Simulation summary

Within CHGNet 0.3.0 (machine-learned potential), zircon gadolinium vanadate is found to have a cell volume per atom of 14.2 Å^3/atom. As measured, it has a volume of 13.86 Å³/atom (293 K, diffraction).
A neutral vacant Hf site in Ta3Hf2C5 in No. 12 (30-atom cell, chemical potentials of the pure elements) was studied in GGA-PBE, where its formation enthalpy equals 7.38 eV.